DFT results

DFT-PBEsol run on rutile titanium(IV) oxide (space group P4_2/mnm), biaxially strained by -0.75% in the (001) plane finished: theoretical E_gap = 1.86 eV [experimental value: unstrained TiO2 (rutile, P42/mnm): band gap = 3.03 eV (bulk)]
vdW-DF run on Br2 Cu3 O4 Sr2 (space group I4/mmm), uniaxial strain ∥ [001]: +1% finished: theoretical E_gap = 0.00 eV
GW (G0W0 from PBEsol) run on anatase hafnium(IV) oxide, biaxially strained by +1% in the (001) plane finished: theoretical E_gap = 6.32 eV [experimental value: unstrained HfO2 (amorphous): band gap = 5.7 eV (electron energy loss spectroscopy)]
HSE06@PBE run on Hf1 O6 Sn1 Zn2 (space group R3) finished: theoretical E_gap = 4.54 eV
DFT-PBEsol run on In1 S6 Sr2 V1 (space group Pmm2) finished: theoretical E_gap = 0.00 eV
HSE06@PBE run on ordered Si0.5Ge0.5 (space group I-4m2), biaxially strained by -2.4% in the (001) plane finished: theoretical E_gap = 0.79 eV [experimental value: Si0.5Ge0.5 (alloy, amorphous): optical gap = 1.45 eV (film, hydrogenated a-Si,Ge:H, about 50 at.% Ge, glow discharge, Tauc plot)]
DFT-PBE run on Al1 B1 N1 P1 (space group R3m) finished: theoretical E_gap = 0.79 eV
DFT-HSE06 run on BiSbTe (space group P3m1), +4.5% uniaxial strain along [1-100] finished: theoretical E_gap = 0.00 eV
PBE0@PBE run on Mg2CdZn3O6 (space group Pmmm), +1.6% biaxial strain in the (001) plane finished: theoretical E_gap = 3.18 eV
HSE06@PBE run on ordered GeSe0.5Te0.5, atomically thin sheet finished: theoretical E_gap = 0.97 eV
GW (G0W0 from PBE) run on ordered MgSn0.5Ge0.5O3 (space group R3), P = 8 GPa finished: theoretical E_gap = 5.76 eV
MS2 run on Co1 Ge1 Pd1 (space group P4/nmm) finished: theoretical E_gap = 0.00 eV
DFT-PBEsol run on ordered BaZr0.5Ti0.5O3 (space group P4/mmm), +4.5% strain along [001], no Poisson relaxation finished: theoretical E_gap = 1.81 eV [experimental value: unstrained BaZr0.5Ti0.5O3 (alloy, Pm-3m): band gap = 3.3 eV (diffuse reflectance)]
HSE06@PBE run on sodium metaniobate (space group Amm2), uniaxial strain ∥ [010]: -2% finished: theoretical E_gap = 3.92 eV [experimental value: unstrained NaNbO3 (orthorhombic perovskite, Pbcm): band gap = 3.45 eV]
DFT-PBE run on Cu4Zn (space group P-6m2) finished: theoretical E_gap = 0.00 eV
HSE06@PBE run on As1 O6 Pb1 Sb1 (space group P312) finished: theoretical E_gap = 3.10 eV
DFT-PBE run on SnSi2CGe2 (space group Imm2), +0.8% uniaxial strain along [010] finished: theoretical E_gap = 0.00 eV
DFT-PBE run on Co2SiGe (space group Pmc21), -1.6% uniaxial strain along [100] finished: theoretical E_gap = 0.00 eV
PBEsol+D3 run on cubic AlBiO3 finished: theoretical E_gap = 1.50 eV
HSEsol run on Nb1 O10 Ta2 V1 (space group Pm), uniaxial strain ∥ [001]: +1.5% finished: theoretical E_gap = 2.91 eV
HSEsol run on Cl6 Mn1 Ti1, atomically thin sheet finished: theoretical E_gap = 2.35 eV
DFT-PBE run on gallium monophosphide (space group R-3m), biaxially strained by +0.75% in the (0001) plane finished: theoretical E_gap = 0.86 eV [experimental value: GaP (F-43m): band gap = 2.24 eV (p-type)]
vdW-DF-cx run on La3 N3 O4 Ta2 (space group I-4m2) finished: theoretical E_gap = 0.00 eV
HSE06@PBE run on ordered GaSe0.625S0.375 (space group Cm) finished: theoretical E_gap = 2.03 eV